Calculated properties

| Crystal | Space group | System | Method | Remark | Result | lab value |
|---|---|---|---|---|---|---|
| cubic perovskite KNiF3 | Pm-3m | -0.75% biaxial strain in the (001) plane | DFT-PBEsol | not the ground state | largest spin moment on one atom 1.725 μB | unstrained KNiF3 (perovskite, Pm-3m): ordered moment 2.2 μB (for Ni) |
| AlMn2Hf3C5 | P63/mmc | - | DFT-PBE | - | largest spin moment on one atom 1.290 μB | - |
| cesium manganese iodide | P63/mmc | (0001) biaxial strain, ε∥ = -3.6%, ε⊥ = 0 | DFT-r2SCAN | - | largest spin moment on one atom 4.441 μB; energy relative to the unstrained cell 13.10 meV/atom; mean in-plane stress, positive in tension -1.559 GPa | unstrained CsMnI3 (P63/mmc): ordered moment 3.7 μB (for Mn, at a low temperature, by neutron scattering) |
| EuNi2Bi2 | P4/nmm | - | PBE+U | - | largest spin moment on one atom 6.740 μB | - |
| Cu6AgCo | P4/mmm | - | DFT-PBE | - | largest spin moment on one atom 1.391 μB | - |
| FeTe | Cmme | - | DFT-HSE06 | - | largest spin moment on one atom 3.065 μB | FeTe (P4/nmm): ordered moment 2 μB (for Fe, approximate, slightly off-stoichiometric) |
| PbRuO3 | Imma | - | HSEsol | - | largest spin moment on one atom 1.122 μB | - |
| Rb2Sb2Fe2O7 | P-3m1 | - | DFT-r2SCAN | - | largest spin moment on one atom 3.950 μB | - |
| FeLiI4 | - | free-standing 2D crystal | MS2 | - | largest spin moment on one atom 2.929 μB | - |
| Pd2Fe3 | I4/mmm | - | DFT-PBEsol | - | largest spin moment on one atom 2.793 μB | - |
| CrPbBO4 | Pnma | - | PBE+U | - | largest spin moment on one atom 2.940 μB | - |
| FeBa2Ge2O7 | P-421m | - | DFT-r2SCAN | - | largest spin moment on one atom 3.610 μB | - |
| Cr6Sr4TeO16 | C2 | - | DFT-r2SCAN | - | largest spin moment on one atom 2.750 μB | - |
| VRhSr2O6 | Fm-3m | - | PBE+U | - | largest spin moment on one atom 0.000 μB | - |
| ZnGeCrO4 | Pnma | - | PBE+U | - | largest spin moment on one atom 3.740 μB | - |
| FeMnBaO4 | Cmc21 | - | PBE+U | - | largest spin moment on one atom 4.160 μB | - |